Computed values

At the DFT-r2SCAN level, the AlGa3P4(3 1 0) surface [#215] shows a surface energy γ of 1.17 J/m^2.
According to DFT-r2SCAN, MoTi2Ge2 [#127] has a ρ of 7.19 g/cc, a decomposition energy ΔE_d (compound minus competing phases) of -17 meV/atom, an E_coh of 5.14 eV per atom and an electronic DOS g(E_F) of 0.32 per eV per atom.
According to r²SCAN+rVV10, Cd4GeSe6 [Cc] has a ΔH_f of -0.61 eV per atom.
According to DFT-r2SCAN, the InHf2(1 0 1) surface [#140] has a surface energy γ of 1.54 J/m^2.
According to r²SCAN+rVV10, AuCu2Y4Sb8 [#115] has a shear modulus of 31 GPa and an elastic modulus of 83 GPa.
According to r²SCAN+U, a neutral O vacancy in Ni2Fe3Nb(PO4)6 [R3] (O-rich) has a formation energy of 4.46 eV.
According to DFT-r2SCAN, hafnium carbodiimide (Hf(CN2)2) [#60] has a ΔH_f of -0.63 eV per atom.
According to the study of adsorption in HSE06 (starting from r²SCAN+rVV10's structures), the (110) surface of chalcopyrite CuGaTe2 [I-42d] has a hybrid-DFT (HSE06) adsorption energy for *O of 1.68 eV, a hybrid-DFT (HSE06) adsorption energy for *S of 0.40 eV and a difference in adsorption energies (O minus S) at the HSE06 level of 1.29 eV.
At the DFT-r2SCAN level, the kesterite InZn2CuS4(1 0 3) surface shows a surface energy γ of 0.65 J/m^2.
At the DFT-r2SCAN level, Zn3Au12Mn [#187] shows a maximum local moment m_max of 4.39 Bohr magnetons, a saturation magnetization of 0.00 T, an abs(P(E_F)) of 0.00 % and a FM stabilisation energy against the most favourable competing order of -23 meV per magnetic atom.
At the DFT-r2SCAN level, the Ga6Ru5Mg(1 2 3) surface [#71] shows an electron work function of 4.63 eV.
According to RPBE, the ZnNi8Si2(5 1 -1) surface [#12] (remark: on (51−1), next to Ni and Zn) has a RPBE energy of N2 fragments coadsorbed on neighboring sites of 0.56 eV.
According to DFT-r2SCAN, a dilute solid solution of silver in Hf5ScN5 [#12] has a ΔH_sol(Ag on N site) of 5.39 eV, a heat of solution of silver on the nitrogen sublattice at the solubility limit of 5.39 eV and a relaxation volume of Ag on the N site of 19.2 Å³.
At the r²SCAN+rVV10 level, Os2CsO6 [#227] shows a shear modulus of 89 GPa and an elastic modulus of 222 GPa.
According to DFT-HSE06, Ca3SrO4 [#221] has a ΔH_f of -2.90 eV per atom.
According to DFT-r2SCAN, the Sn5Pd3La2(1 0 1) surface [#72] (remark: on (101), S next to La, H to La and Pd) has an energy barrier for H2S dissociation from the molecularly adsorbed state (r²SCAN) of 0.18 eV and a transition-state energy E_TS for dissociative adsorption of H2S (r²SCAN) of -0.418 eV.
At the r²SCAN+U level, NiVO4 [C2/m] (remark: the magnetic order is undecided) shows a maximum local moment m_max of 1.06 Bohr magnetons, a saturation magnetization of 0.17 T, an abs(P(E_F)) of 100 % and a FM stabilisation energy against the most favourable competing order of 2 meV per magnetic atom.
According to DFT-r2SCAN, MnAuSn [F-43m] has a ρ of 9.64 g/cc, a decomposition energy ΔE_d (compound minus competing phases) of -28 meV/atom, an E_coh of 3.56 eV per atom and an electronic DOS g(E_F) of 0.28 per eV per atom.
According to r²SCAN+rVV10, Sc6CoSb2 [P-62m] has a ΔH_f of -0.66 eV per atom.
According to DFT-PBEsol, L12 scandium trialuminide [#221] has a shear modulus of 76 GPa and an elastic modulus of 179 GPa. Measurements on it find a shear modulus of 68.4 GPa (polycrystal, ultrasonic pulse echo) and a Young's modulus of 166 GPa (L1_2, 298 K).
According to RPA, on RPBE's structures, the AlPt2Sr2(2 0 -1) surface [#15] has a hydrogen adsorption energy in the random phase approximation of -0.87 eV.
At the DFT-r2SCAN level, the ScAg16Y15Se32(1 -1 1) surface [#1] shows a surface energy γ of 0.56 J/m^2.
At the DFT-r2SCAN level, Sn5Co2La4 [#12] shows an elongation ratio of the Wulff shape of 1.02, an ECS flatness of 1.24, a percentage of total facet area from the dominant form in the equilibrium morphology of 19 %, a Wulff-shape surface energy Σγ_hkl A_hkl/ΣA_hkl of 0.905 J/m^2, a nanoparticle formation energy (size 5 nm) of -0.469 eV per atom and a Wulff shape sphericity Ψ of 0.94.
At the r²SCAN+rVV10 level, V2PdSe6 [#12] shows a calculated band gap E_g of 0.00 eV.